Task: estimate the rev-vdW-DF2 result for WMoSe4 (space group P-6m2, no. 187).
Answer: bulk modulus 50 GPa

Q: What does PET-MAD-S 1.6 (machine-learned potential) give for Pb2GeSn (space group R3m, no. 160)?
A: The formation energy is 0.19 eV/atom.

Task: estimate the DFT-PBEsol result for a 2D sheet of PbBr2.
Answer: ionization potential 6.92 eV

Task: estimate the DFT-PBE result for SiGe7 (space group P-43m, no. 215) (remark: doubtful: the k-mesh, or the interpolation on it, may be too coarse).
Answer: shear modulus (Hill average) 31.87 GPa, Young's modulus (Hill average) 80.08 GPa, elastic constant C11 95.86 GPa, elastic constant C12 34.23 GPa, elastic constant C44 32.59 GPa and Poisson's ratio (Hill average) 0.256

Task: estimate the DFT-PBEsol result for GeSi2O6 (space group C222, no. 21) (at 6 GPa).
Answer: longest distance from Ge to its first shell of neighbours 1.719 Å and change in volume -4.892 %

Q: What does DFT-PBE give for Sc2ZrSiO7 (space group Cmc2_1, no. 36)?
A: The formation energy is -3.05 eV/atom.

Q: What does MACE-MPA-0 (machine-learned potential) give for Ba3TaTi2O9 (space group P4/mmm, no. 123)?
A: The formation energy is -3.19 eV/atom.

Q: What does GW (G0W0 from PBE) give for rutile (TiO2) (+2% uniaxial strain along [001])?
A: The theoretical band gap is 3.07 eV.
In experiments on unstrained TiO2 (rutile, P42/mnm), the band gap is 3.02 eV (indirect).

Task: estimate the PET-OMAD-S (machine-learned potential) result for Ti3V2N5 (space group R-3m, no. 166) (remark: without LO-TO splitting).
Answer: highest zone-center phonon 619 cm-1

Task: estimate the PET-MAD-S 1.6 (machine-learned potential) result for WP (space group P6_3mc, no. 186).
Answer: elastic constant C11 126.6 GPa, elastic constant C12 75.79 GPa, elastic constant C13 125.5 GPa, elastic constant C33 385.1 GPa and elastic constant C44 0.24 GPa

Q: What does DFT-PBEsol give for Rb (space group Im-3m, no. 229)?
A: The volume is 86.2 Å³/atom.
Experiment gives it a volume of 88.14 Å³/atom (77 K, diffraction).

Task: estimate the DFT-PBE result for Cd3STe2 (space group I-4m2, no. 119) (+2% biaxial strain in the (100) plane).
Answer: theoretical band gap 0.34 eV

Q: What does DFT-PBEsol give for Sn2GeSiO8 (space group Cmmm) (-2.4% uniaxial strain along [001])?
A: The energy relative to the unstrained cell is 6.863 meV/atom and the uniaxial stress, positive in tension is -8.877 GPa.

Q: What does PBE+D3(BJ) give for InGaSe2 (space group P-3m1) (-2.4% biaxial strain in the (0001) plane)?
A: The lattice constant a is 3.800 Å, the lattice constant c is 16.63 Å, the density is 5.470 g/cm³, the mean distance to the nearest neighbour is 2.550 Å, the shortest distance from Ga to its first shell of neighbours is 2.489 Å and the longest distance from Ga to its first shell of neighbours is 2.618 Å.

Task: estimate the DFT-PBE result for Si3Sn (space group P-4m2, no. 115).
Answer: lowest optical phonon at the zone centre (negative if imaginary) 97.94 cm⁻¹

Q: What does r2SCAN+rVV10 give for SrRu2PbO6 (space group P4/mmm, no. 123) (at 2 GPa)?
A: The density of states within about 0.2 eV of the Fermi level is 0.980 states/eV per atom.

Q: What does DFT-PBE give for Ba2SnTiO6 (space group P4/mmm, no. 123) (at 16 GPa)?
A: The change in volume is -8.471 %.

Q: What does GW (G0W0 from PBE) give for KCu3O2 (space group R-3m, no. 166) (at 2.5 GPa)?
A: The theoretical band gap is 2.66 eV.

Q: What does AM05 give for Zn3As2 (space group Pn-3m, no. 224)?
A: The volume is 20.0 Å³/atom.
Measurements on it find a volume of 19.61 Å³/atom (diffraction).

Q: What does PBE+D3(BJ) give for Nb2WMoS8 (space group Cm) (-3% uniaxial strain along [001])?
A: The lattice constant a is 24.47 Å, the lattice constant b is 3.256 Å, the lattice constant c is 5.434 Å, the density is 5.678 g/cm³, the mean distance to the nearest neighbour is 2.407 Å and the shortest distance from S to its first shell of neighbours is 2.388 Å.

Task: estimate the WC result for TiSiC2 (space group P3m1, no. 156).
Answer: theoretical band gap 1.13 eV

Q: What does MACE-MPA-0 (machine-learned potential) give for In2ZnSnO4 (space group P-3m1, no. 164) (remark: doubtful: it relaxed to a cell whose proportions differ from the given one's by over 8%)?
A: The elastic constant C44 is 2.63 GPa and the Poisson's ratio (Hill average) is 0.323.

Task: estimate the DFT-PBEsol result for HfTiGe2 (space group Pmma, no. 51) (+1.2% biaxial strain in the (001) plane).
Answer: density of states within about 0.2 eV of the Fermi level 0.500 states/eV per atom, energy relative to the unstrained cell 3.622 meV/atom and mean in-plane stress, positive in tension 2.689 GPa

Q: What does DFT-HSE06 give for a 2D sheet of Zn3NiBr8?
A: The largest spin moment on one atom is 1.609 μB.